Calculated properties

ordered W₀.₇₅Mo₀.₂₅Se₃ (P4); GFN1-xTB (tight binding); computed direct band gap 0.384 eV
SnSb₂S₂Te₂, nanosheet, ε_biax = +0.5% in plane; HSE06@PBE; computed direct band gap 0.617 eV
Zn₅HgS₆ (P3m1), using the Cd₅HgS₆ cell parameters; HSE06@PBE; computed direct band gap 1.486 eV
BaZrS₃ (Pnma), using the BaZrSe₃ cell parameters; r²SCAN; computed direct band gap 1.294 eV [measured: unstrained BaZrS3 (Pnma): band gap 1.78 eV (powder, diffuse reflectance)]
cubic Cs₃AlF₆; PBE0@PBE; computed direct band gap 9.605 eV
InAlO₃ (R3); GGA-PBEsol; computed direct band gap 2.471 eV
InAl₂BN₄ (P3m1); HSE; computed direct band gap 2.140 eV
ordered Zr₀.₂₅Hf₀.₇₅O₂ (Cmmm); mBJ; computed direct band gap 4.980 eV
GeSSe (Cc), -2% uniaxial strain along [001]; HSE; computed direct band gap 2.901 eV
Cs₂NaAlCl₆ (Fm3̄m); HSE06@PBE; computed direct band gap 5.587 eV
BN, nanosheet; LDA (VWN); computed direct band gap 4.561 eV
CdHgPCl (Pmm2), biaxially strained by +1.2% in the (010) plane; HSE06@PBE; computed direct band gap 1.866 eV
α-Ga₂O₃; GGA-PBEsol; computed direct band gap 2.925 eV [measured: smallest direct gap 5.3 eV (α (corundum))]
ordered Na₀.₅Li₂.₅P (P3m1), biaxially strained by -2% in the (0001) plane; HSE06@PBE; computed direct band gap 2.243 eV
BaPbHf₂O₆ (Cm); PBE0@PBE; computed direct band gap 5.967 eV
ordered LiTa₀.₅Nb₀.₅O₃ (R3̄), +4.5% [0001] uniaxial strain, lateral dimensions fixed; HSE06@PBE; computed direct band gap 4.628 eV
Mg3ZnS4 (P3m1); TPSS; computed direct band gap 2.934 eV
O2-type LiCoO₂, biaxially strained by -1.5% in the (0001) plane; HSE; computed direct band gap 4.258 eV
cubic perovskite PbSnO₃, at p = 6 GPa; HSE06@PBE; computed direct band gap 4.141 eV [measured: PbSnO3 (Fd-3m) at ambient pressure: band gap 2.8 eV (powder, UV-vis diffuse reflectance)]
Cu3TaSe4 (P-43m); HSE; computed direct band gap 2.977 eV
alpha-Li₂O, (111)-plane biaxial strain: +2%, cell clamped out of plane; HSE06@PBE; computed direct band gap 6.843 eV
Cs3BrI2 (I4/mmm), -0.75% biaxial strain in the (001) plane; B3LYP; computed direct band gap 5.366 eV
WZ AlAs; HSE; computed direct band gap 2.528 eV [measured: AlAs (zinc blende, F-43m): smallest direct gap 3.03 eV (300 K)]
ordered Na₀.₈Li₀.₂Br (I4/mmm); HSEsol; computed direct band gap 5.119 eV